Calculated properties

rocksalt KBr (Fm3̄m) was studied in PET-OMAD-S (machine-learned potential) (remark: without LO-TO splitting), where its highest zone-center phonon equals 109 cm-1. As measured, KBr (Fm-3m) has a highest zone-centre phonon of 115 cm⁻¹ (film, far-infrared transmission).

Within GGA-PBEsol, β-LiAl (Fd-3m) (remark: without LO-TO splitting) is found to have a highest zone-center phonon of 369 cm-1.

Within GGA-PBEsol, RbYTe₂ (R3̄m) (remark: without LO-TO splitting) is found to have a highest zone-center phonon of 180 cm-1.

Within GGA-PBEsol, GaBP₂ (P4̄m2) (remark: without LO-TO splitting) is found to have a highest zone-center phonon of 696 cm-1.

alpha-Mg₃Bi₂ was studied in PET-OMAD-S (machine-learned potential) (remark: without LO-TO splitting), where its highest zone-center phonon equals 223 cm-1.

Within LDA, Pb₂SnSTe₂ (P3̄m1) (remark: without LO-TO splitting) is found to have a highest zone-center phonon of 184 cm-1.

CaCP₂ (R3̄m) was studied in GGA-PBEsol (remark: without LO-TO splitting), where its highest zone-center phonon equals 1286 cm-1.

Within GGA-PBEsol, MgNi2Sn (Fm-3m) (remark: without LO-TO splitting) is found to have a highest zone-center phonon of 290 cm-1.

AuGaPAs (P3m1) was studied in SevenNet-0 (machine-learned potential) (remark: doubtful: it relaxed to a cell whose proportions differ from the given one's by over 8%; without LO-TO splitting), where its highest zone-center phonon equals 322 cm-1.

Ag2InGe (P4/mmm) was studied in GGA-PBEsol (remark: without LO-TO splitting), where its highest zone-center phonon equals 149 cm-1.

MgGeN₂ (R3m) was studied in GGA-PBEsol (remark: without LO-TO splitting), where its highest zone-center phonon equals 822 cm-1.

TiMo₃ (P4/mmm) was studied in GGA-PBEsol (remark: without LO-TO splitting), where its highest zone-center phonon equals 303 cm-1.

Within PET-OMat-S (machine-learned potential), ScGaAl₂N₄ (I4̄) (remark: without LO-TO splitting) is found to have a highest zone-center phonon of 662 cm-1.

B₂NP (P3m1) was studied in GFN1-xTB (tight binding) (remark: without LO-TO splitting), where its highest zone-center phonon equals 938 cm-1.

Within PET-OMat-S (machine-learned potential), gamma-TiAl (P4/mmm) (at 6 GPa) (remark: without LO-TO splitting) is found to have a highest zone-center phonon of 328 cm-1.

Ag₃Sn (Pm3̄m) was studied in PET-OMAD-S (machine-learned potential) (remark: without LO-TO splitting), where its highest zone-center phonon equals 162 cm-1.